First-principles data

## Cs2VMnF6 (space group Fm-3m)
SevenNet-0 (machine-learned potential) results
min. optical phonon freq. at Γ (imag. as negative): 79.64 cm⁻¹

## CdAgCl3 (space group P-31m)
SevenNet-0 (machine-learned potential) results
min. optical phonon freq. at Γ (imag. as negative): 34.12 cm⁻¹

## B3 BeS, +2% biaxial strain in the (110) plane, other dimensions held
sX-LDA results
min. optical phonon freq. at Γ (imag. as negative): 550.6 cm⁻¹

## CaZn2P2 (space group P-3m1), +3% uniaxial strain along [11-20]
DFT (PBEsol) results
min. optical phonon freq. at Γ (imag. as negative): 86.10 cm⁻¹
isotropic average of the lattice thermal conductivity tensor at 300 K: 6.139 W/m·K
lattice thermal conductivity κ$_⊥$ (normal to c) at 300 K: 6.813 W/m·K
lattice contribution to the c-axis thermal conductivity at 300 K: 4.791 W/m·K
lattice thermal conductivity (κ$_{xx}$ + κ$_{yy}$ + κ$_{zz}$)/3 at 300 K with one isotope per element: 6.328 W/m·K
experiment: unstrained CaZn2P2 (P-3m1): thermal conductivity = 3.3 W/(m K) (295 K, experimental lattice thermal conductivity)

## orthorhombic TaPt$_2$ (space group Cmcm, no. 63), +0.75% uniaxial strain along [100]
MACE-MPA-0 (machine-learned potential) results
min. optical phonon freq. at Γ (imag. as negative): 50.34 cm⁻¹

## triclinic Li$_2$Sn$_2$BrCl$_5$ (space group P1, no. 1)
HSEsol results
min. optical phonon freq. at Γ (imag. as negative): 47.79 cm⁻¹

## tetragonal TaNi$_6$Sn (space group P4/mmm, no. 123), -2% biaxial strain in the (110) plane
r2SCAN meta-GGA results
min. optical phonon freq. at Γ (imag. as negative): 123.9 cm⁻¹

## hexagonal ScCu$_2$Al$_3$ (space group P6/mmm, no. 191)
PET-OMat-S (machine-learned potential) results
min. optical phonon freq. at Γ (imag. as negative): 51.34 cm⁻¹

## rhombohedral Mg$_2$Cd$_3$Se$_5$ (space group R-3m, no. 166), +3.6% shear strain between [1-100] and [11-20]
HSE06 hybrid DFT results
min. optical phonon freq. at Γ (imag. as negative): 34.52 cm⁻¹

## KRb3Sr4Bi4 intermetallic (space group I4mm, no. 107), (001) plane strained biaxially by +1.2%
DFT (PBEsol) results
min. optical phonon freq. at Γ (imag. as negative): 21.69 cm⁻¹

## hexagonal SiSn (space group P6$_3$mc, no. 186), +2% biaxial strain in the (0001) plane
PET-OMAD-S (machine-learned potential) results
min. optical phonon freq. at Γ (imag. as negative): 28.10 cm⁻¹

## triclinic SrZrPbO$_5$ (space group P-1, no. 2), on the lattice of CaZrPbO5
DFT (PBEsol) results
min. optical phonon freq. at Γ (imag. as negative): -59.82 cm⁻¹
mean electronic dielectric constant ε$_∞$: 5.431
orientationally averaged refractive index in the long-wavelength limit: 2.330

## monoclinic Na$_2$In$_2$Se$_3$Te (space group C2, no. 5)
DFT (PBEsol) results
min. optical phonon freq. at Γ (imag. as negative): 38.36 cm⁻¹
mean electronic dielectric constant ε$_∞$: 5.775
orientationally averaged refractive index in the long-wavelength limit: 2.403

## trigonal MgTlO$_6$I (space group P312, no. 149), at 8 GPa
MACE-MPA-0 (machine-learned potential) results
min. optical phonon freq. at Γ (imag. as negative): 93.89 cm⁻¹

## cubic ScMoV$_4$ (space group F-43m, no. 216)
HISS results
min. optical phonon freq. at Γ (imag. as negative): -211.6 cm⁻¹

## tetragonal HfTiNbN$_3$ (space group I4mm, no. 107), at 3 GPa
SevenNet-0 (machine-learned potential) results
min. optical phonon freq. at Γ (imag. as negative): 86.00 cm⁻¹

## cubic BaSrAgBi (space group F-43m, no. 216), +4.5% biaxial strain in the (111) plane
r2SCAN meta-GGA results
min. optical phonon freq. at Γ (imag. as negative): 36.84 cm⁻¹

## orthorhombic MnAu$_5$ (space group Cmmm, no. 65)
DFT (PBEsol) results
min. optical phonon freq. at Γ (imag. as negative): 62.32 cm⁻¹

## GaSnSb (space group P-3m1), -1.5% uniaxial strain along [1-100]
r2SCAN meta-GGA results
min. optical phonon freq. at Γ (imag. as negative): 31.84 cm⁻¹

## monoclinic MnFe$_2$Co$_3$ (space group P2/m, no. 10)
PET-OMat-S (machine-learned potential) results
min. optical phonon freq. at Γ (imag. as negative): 132.6 cm⁻¹

## Mg4N2Se (space group Cmcm)
r2SCAN meta-GGA results
min. optical phonon freq. at Γ (imag. as negative): 98.09 cm⁻¹
isotropic average of the lattice thermal conductivity tensor at 300 K: 3.959 W/m·K
lattice thermal conductivity (κ$_{xx}$ + κ$_{yy}$ + κ$_{zz}$)/3 at 300 K with one isotope per element: 4.020 W/m·K

## orthorhombic In$_3$AlPAs$_3$ (space group Pmm2, no. 25)
DFT-LDA results
min. optical phonon freq. at Γ (imag. as negative): 45.40 cm⁻¹

## PdCu2In (space group P4/mmm)
PET-OMAD-S (machine-learned potential) results
min. optical phonon freq. at Γ (imag. as negative): 112.2 cm⁻¹

## rhombohedral Bi$_3$AlS$_6$ (space group R3m, no. 160)
rVV10 results
min. optical phonon freq. at Γ (imag. as negative): 18.64 cm⁻¹

## cubic AlAs (space group Pa-3, no. 205)
PET-MAD-S 1.6+D3(BJ) (machine-learned potential) results
min. optical phonon freq. at Γ (imag. as negative): 95.16 cm⁻¹

## In2Al2PAs3 (space group P3m1), -2.4% biaxial strain in the (10-10) plane
DFT (PBEsol) results
min. optical phonon freq. at Γ (imag. as negative): 36.26 cm⁻¹

## tetragonal Ta$_8$Ir (space group I4/mmm, no. 139)
SevenNet-l3i5 (machine-learned potential) results
min. optical phonon freq. at Γ (imag. as negative): 60.60 cm⁻¹

## monoclinic Sc$_3$BiSeTe$_5$ (space group Cm, no. 8), +2% biaxial strain in the (100) plane, other dimensions held
r²SCAN+rVV10 results
min. optical phonon freq. at Γ (imag. as negative): 41.89 cm⁻¹

## tetragonal Mg$_2$CdZnO$_4$ (space group I-42m, no. 121)
DFT (PBEsol) results
min. optical phonon freq. at Γ (imag. as negative): 123.9 cm⁻¹
mean electronic dielectric constant ε$_∞$: 4.196
isotropic average of the lattice thermal conductivity tensor at 300 K: 19.75 W/m·K
lattice thermal conductivity κ$_⊥$ (normal to c) at 300 K: 22.33 W/m·K
lattice contribution to the c-axis thermal conductivity at 300 K: 14.58 W/m·K
lattice thermal conductivity (κ$_{xx}$ + κ$_{yy}$ + κ$_{zz}$)/3 at 300 K with one isotope per element: 20.77 W/m·K

## monoclinic Ag$_2$MgSnS$_3$Se (space group Cm, no. 8)
r2SCAN meta-GGA results
min. optical phonon freq. at Γ (imag. as negative): 41.75 cm⁻¹

## monoclinic Sr$_2$ThAg$_2$S$_5$ (space group C2/m, no. 12)
SG4 results
min. optical phonon freq. at Γ (imag. as negative): 49.61 cm⁻¹

## monoclinic HfWS$_2$Se$_2$ (space group C2/m, no. 12)
rVV10 results
min. optical phonon freq. at Γ (imag. as negative): 57.35 cm⁻¹